[r²SCAN] zinc-blende InSb (F-43m), (110) surface, 11.7 Å film: ionization potential = 4.75 eV [experimental value: ionisation energy 4.84 eV (single crystal, (110) face, 1x1 surface)]
[LDA] (1 0 0)-oriented ZnMg₅O₆ surface (C2/m), film 12.8 angstroms in thickness: ionization potential = 5.33 eV
[revPBE+D3] (10-10)-oriented wurtzite ZnS surface, film 9.7 angstroms in thickness: ionization potential = 5.86 eV [experimental value: ZnS (phase not stated): ionisation energy 7.5 eV]
[HSE06@PBE] Al₈Te₄SeS₃, freestanding sheet (remark: doubtful): ionization potential = 5.43 eV
[PBE] (11-20)-oriented wurtzite AlN surface, film 9.4 angstroms in thickness: ionization potential = 5.82 eV [experimental value: AlN (P63mc): ionisation energy 9.5 eV (air-exposed epitaxial film, unchanged after sputter and anneal, synchrotron ARUPS)]
[revPBE+D3] (1 1 0)-oriented AlSb surface (F-43m), film 6.6 angstroms in thickness: ionization potential = 4.86 eV [experimental value: ionisation energy 5.22 eV ((110) face)]
[WC] GaAlN2 (R3m), (11-20) surface, 9.5 Å film: ionization potential = 5.75 eV
[r²SCAN] (1 1 1)-oriented Cs₂TeI₆ surface (Fm-3m), film 6.7 angstroms in thickness: ionization potential = 6.01 eV
[HSE06] HfS₂, substitutional Sb on the S site in a sheet, 4.17% Sb-doped (remark: doubtful: the k-mesh, or the interpolation on it, may be too coarse): ionization potential = 5.92 eV
[r2SCAN+D3(BJ)] CdCl₂ (R-3m), freestanding sheet, 5-layer slab: ionization potential = 8.30 eV
[LDA] (1 0 0)-oriented HfGeO₄ surface (Cmmm), film 9.7 angstroms in thickness: ionization potential = 7.97 eV
[PBE] galena (PbS), (1 1 0) slab, film 12.5 angstroms in thickness: ionization potential = 4.48 eV [experimental value: PbS (Fm-3m): ionisation energy 5 eV (photoemission threshold)]